{"formula": "Al3Zn4AgY2", "sg": "P-4m2", "case": "neutral Zn vacancy (site 2 of 3), supercell of 30 atoms", "xc": "DFT (LDA)", "DOS within ~0.4 eV of EF [states/eV per atom]": 0.467}
{"formula": "GaRu2La5", "sg": "Fmmm", "xc": "DFT-HSE06", "DOS within ~0.4 eV of EF [states/eV per atom]": 0.740}
{"formula": "V6MgP4", "sg": "P-6m2", "case": "substitutional C impurity at the P site (6-fold site), 1-in-12 replacement", "xc": "DFT-HSE06", "DOS within ~0.4 eV of EF [states/eV per atom]": 0.528}
{"formula": "tetragonal VPbO3", "case": "substitutional N impurity at the O site (1-fold site), with 16.7% nitrogen", "xc": "TPSS", "DOS within ~0.4 eV of EF [states/eV per atom]": 0.163, "degree of spin polarisation around EF [%]": 59.85, "net magnetic moment of the simulation cell (spin only) [μB]": 1.001, "largest local magnetic moment (spin contribution) [μB]": 0.861}
{"formula": "IrLaSiN", "sg": "P4/nmm", "xc": "DFT-HSE06", "DOS within ~0.4 eV of EF [states/eV per atom]": 0.241}
{"formula": "La3N2S", "sg": "P-3m1", "xc": "HSE12s", "DOS within ~0.4 eV of EF [states/eV per atom]": 0.214}
{"formula": "Al4AgNi3", "sg": "P4/mmm", "case": "neutral Al-on-Ag antisite defect, supercell of 32 atoms", "xc": "r2SCAN+rVV10", "DOS within ~0.4 eV of EF [states/eV per atom]": 0.307}
{"formula": "fcc Au", "case": "substitutional Li, 1-in-27 replacement", "xc": "r2SCAN+SOC", "remark": "doubtful", "DOS within ~0.4 eV of EF [states/eV per atom]": 0.283}
{"formula": "Al2Co3Ir2Ti", "sg": "P-4m2", "case": "neutral Al-on-Co antisite defect (8-fold site), supercell of 32 atoms", "xc": "r2SCAN+rVV10", "DOS within ~0.4 eV of EF [states/eV per atom]": 0.370, "degree of spin polarisation around EF [%]": 7.71, "net magnetic moment of the simulation cell (spin only) [μB]": 16, "largest local magnetic moment (spin contribution) [μB]": 2.118}
{"formula": "Al4Ni3Rh", "sg": "P4/mmm", "case": "substitutional Pt impurity at the Rh site, 1-in-4 replacement", "xc": "DFT-PBEsol", "DOS within ~0.4 eV of EF [states/eV per atom]": 0.425}
{"formula": "YSc2S3", "sg": "P-3m1", "case": "neutral H interstitial, 24-atom cell", "xc": "v2-sregTM", "DOS within ~0.4 eV of EF [states/eV per atom]": 0.469}
{"formula": "ordered TaW0.5Mo0.5", "sg": "Fm-3m", "case": "neutral W-on-Ta antisite defect, supercell of 32 atoms", "xc": "r2SCAN+SOC", "DOS within ~0.4 eV of EF [states/eV per atom]": 0.692}
{"formula": "AlB2-type CrB2", "sg": "P6/mmm", "xc": "optPBE-vdW", "DOS within ~0.4 eV of EF [states/eV per atom]": 0.701, "degree of spin polarisation around EF [%]": 40.44, "largest local magnetic moment (spin contribution) [μB]": 1.178, "measured": "ordered moment = 0.5 μB (for Cr, in a cycloidal order, by neutron scattering, on a very thin sample)"}
{"formula": "Y4BiTe3", "sg": "I4/mmm", "case": "neutral Y vacancy (next to 1 Bi and 5 Te), 40-atom cell", "xc": "DFT-HSE06", "DOS within ~0.4 eV of EF [states/eV per atom]": 0.410}
{"formula": "RhFeCr2N", "sg": "P4/mmm", "case": "neutral Fe vacancy, supercell of 30 atoms", "xc": "BEEF-vdW", "remark": "doubtful", "DOS within ~0.4 eV of EF [states/eV per atom]": 1.240, "degree of spin polarisation around EF [%]": 7.45, "net magnetic moment of the simulation cell (spin only) [μB]": 5.151, "largest local magnetic moment (spin contribution) [μB]": 1.307}
{"formula": "Fe3ZrB2", "sg": "P6/mmm", "xc": "DFT-PBEsol", "DOS within ~0.4 eV of EF [states/eV per atom]": 0.835, "degree of spin polarisation around EF [%]": -37.42, "largest local magnetic moment (spin contribution) [μB]": 0.904}
{"formula": "CoSc2Si2", "sg": "P4/mbm", "case": "neutral Si vacancy, supercell of 30 atoms", "xc": "DFT-PBEsol", "DOS within ~0.4 eV of EF [states/eV per atom]": 0.796}
{"formula": "Co3CeB2", "sg": "P6/mmm", "case": "neutral Co vacancy, supercell of 36 atoms", "xc": "DFT-HSE06", "DOS within ~0.4 eV of EF [states/eV per atom]": 0.427}
{"formula": "SnGaInPt3La3", "sg": "Pm", "xc": "r2SCAN+SOC", "DOS within ~0.4 eV of EF [states/eV per atom]": 0.530, "enthalpy of mixing ΔH_mix from the Amm2 end members La3Pt3InSn2 and La3Pt3InGa2 [meV per atom]": 1.130}
{"formula": "PtIr3Zr2Si4", "sg": "C222", "xc": "r2SCAN-L", "DOS within ~0.4 eV of EF [states/eV per atom]": 0.396}
{"formula": "Mn6Nb4SiGe", "sg": "P-3m1", "xc": "DFT-HSE06", "DOS within ~0.4 eV of EF [states/eV per atom]": 0.528, "degree of spin polarisation around EF [%]": 14.69, "largest local magnetic moment (spin contribution) [μB]": 3.907}
{"formula": "CaPtAs", "sg": "P-6m2", "case": "neutral As vacancy, 24-atom cell", "xc": "AM05", "remark": "doubtful", "DOS within ~0.4 eV of EF [states/eV per atom]": 0.473}
{"formula": "Co2ZrSi2", "sg": "I4/mmm", "case": "Ir substituting for Co, 25% Ir", "xc": "optB88-vdW", "DOS within ~0.4 eV of EF [states/eV per atom]": 0.535}
{"formula": "SnZr4C2As", "sg": "P-6m2", "case": "substitutional P impurity at the As site, 1-in-4 replacement", "xc": "BEEF-vdW", "DOS within ~0.4 eV of EF [states/eV per atom]": 0.362}
{"formula": "GaZr4GeC2", "sg": "P-6m2", "case": "neutral Zr self-interstitial, supercell of 32 atoms", "xc": "DFT-HSE06", "DOS within ~0.4 eV of EF [states/eV per atom]": 0.315}
{"formula": "Mo2Ta2SSe7", "sg": "Pm", "case": "substitutional Te impurity at the Se site (site 4 of 7), 1-in-14 replacement", "xc": "HSE06+D3(BJ)", "DOS within ~0.4 eV of EF [states/eV per atom]": 0.267}
{"formula": "Ga4AuPt3Sr2", "sg": "C222", "case": "substitutional Si impurity at the Ga site (site 2 of 3), 1-in-12 replacement", "xc": "DFT-r2SCAN", "DOS within ~0.4 eV of EF [states/eV per atom]": 0.464}
{"formula": "CoRu4Ta2Ti3", "sg": "P4mm", "case": "neutral Ti-on-Ta antisite defect (site 1 of 2), supercell of 40 atoms", "xc": "HSE12s", "DOS within ~0.4 eV of EF [states/eV per atom]": 0.526}
{"formula": "Al5InSr4Ba", "sg": "P-6m2", "case": "substitutional Mg impurity at the Al site (3-fold site), 1-in-20 replacement", "xc": "HISS", "DOS within ~0.4 eV of EF [states/eV per atom]": 0.477}
{"formula": "Sc3MgO", "sg": "Pm-3m", "xc": "r2SCAN+D3(BJ)", "DOS within ~0.4 eV of EF [states/eV per atom]": 0.593}
{"formula": "anti-ReO3-type Na3N", "xc": "revTPSS", "DOS within ~0.4 eV of EF [states/eV per atom]": 0.663}
{"formula": "Sb3Se2S", "sg": "P1", "xc": "OFR2", "DOS within ~0.4 eV of EF [states/eV per atom]": 0.149}